First-principles data

TaFeS₄ (space group Cmmm, orthorhombic), +1% (001) biaxial strain
functional: PBE
calculated E_gap: 0.00 eV

NbHfBa₂O₆ (space group P4/mmm, tetragonal)
functional: MACE-MPA-0 (machine-learned potential)
cell volume per atom: 14.6 Å^3/atom

TaSTe (space group P-6m2)
functional: PBE+D3(BJ)
ΔEf: -0.72 eV per atom

AlB2-type VB2 (space group P6/mmm)
functional: MS2
mean density of states in a window of roughly ±0.2 eV centred on EF: 0.394 states/eV per atom
average Fermi velocity: 5.054 10⁵ m/s

AuSb2 (space group Pa-3)
functional: PBE
unit-cell parameter a: 6.782 angstrom
density ρ: 9.378 g/cm3
nearest-neighbor distance averaged over all atoms: 2.814 angstrom
experimental value: a = 6.65 Å (C2 (pyrite type), diffraction), density 9.98 g/cm³ (aurostibite, pyrite type, synthetic material)

ZrHfS₂Se₂ (space group P3m1, trigonal), +2.4% (0001) biaxial strain
functional: GLLB-SC
harmonic mean of the directional hole effective masses: 0.626 m0

CuAlO2 (space group P3m1)
functional: PBE+U
remark: doubtful
mean density of states in a window of roughly ±0.2 eV centred on EF: 0.152 states/eV per atom

ordered AlP₀.₂₅As₀.₇₅ (space group Amm2, orthorhombic), +2.25% (001) biaxial strain
functional: PBEsol
cell volume per atom: 22.7 Å^3/atom

AlGaB₂N₄ (space group Cm, monoclinic), -2% (100) biaxial strain
functional: LDA
conduction-band effective mass: 0.58 m0

AlYIn₂Sc₂N₆ (space group Cm, monoclinic)
functional: LDA
remark: doubtful
harmonic mean of the directional hole effective masses: 2.691 m0

AlN, +1.5% equibiaxial strain in (0001), other strain components zero
functional: PBE
remark: without LO-TO splitting
maximum zone-center phonon frequency (no LO-TO splitting): 689 cm⁻¹
experimental value: AlN (F-43m): highest zone-centre phonon 646 cm⁻¹ (film, infrared spectroscopic ellipsometry)

Cu4AlSi (space group P-6m2)
functional: LDA
remark: doubtful: it includes the strain energy of another functional's geometry
ΔEf: -0.03 eV per atom

trigonal BaSi₂ (space group P3̄m1, trigonal)
functional: revPBE
mean density of states in a window of roughly ±0.2 eV centred on EF: 0.381 states/eV per atom

KB₂C₆ (space group Amm2, orthorhombic)
functional: PET-OMat-S (machine-learned potential)
ΔEf: -0.08 eV per atom

BiScCaTe₂Se₂ (space group P2/m, monoclinic), with the lattice vectors of CaYScTe₂Se₂
functional: PBEsol
nearest-neighbor distance averaged over all atoms: 2.795 angstrom
mean distance between the bismuth site and the 6 closest atoms: 2.973 angstrom

CdMg₂Ge₃O₆ (space group Cm, monoclinic), external pressure of 9 GPa
functional: HSE06@PBE
calculated E_gap: 1.50 eV

Ni₅Pt₄Fe₂Mn (space group Pmm2, orthorhombic), ε_[100] = +3%, uniaxial
functional: PBEsol
magnetization M: 1.18 μB/atom

InSb3SeTe5 (space group Cm)
functional: PBE+D3(BJ)
ΔEf: -0.12 eV per atom

NbAlSr₂O₆ (space group I4/m, tetragonal)
functional: AM05
conduction-band effective mass: 0.87 m0

TaAlS₄ (space group Cmmm, orthorhombic), ε_[100] = +2%, uniaxial
functional: MACE-MPA-0 (machine-learned potential)
strain energy per atom: 4.845 meV per atom
axial stress under uniaxial loading (tensile positive): 3.697 GPa

ordered Sn₀.₂₅Si₀.₇₅ (space group P4̄m2, tetragonal), uniaxially strained by +2.25% along [110], zero transverse strain
functional: revPBE
strain energy per atom: 4.286 meV per atom
axial stress under uniaxial loading (tensile positive): 2.494 GPa

ordered Si₀.₅Ge₀.₅O₂ (space group P2₁/c, monoclinic), +0.75% (001) biaxial strain
functional: r2SCAN
conduction-band effective mass: 0.38 m0

Cu₄Mg₂S₃Te₃ (space group P3m1, trigonal)
functional: PBEsol
cell volume per atom: 22.4 Å^3/atom

Mo₄Ru (space group I4/mmm, tetragonal)
functional: LDA
mean density of states in a window of roughly ±0.2 eV centred on EF: 0.876 states/eV per atom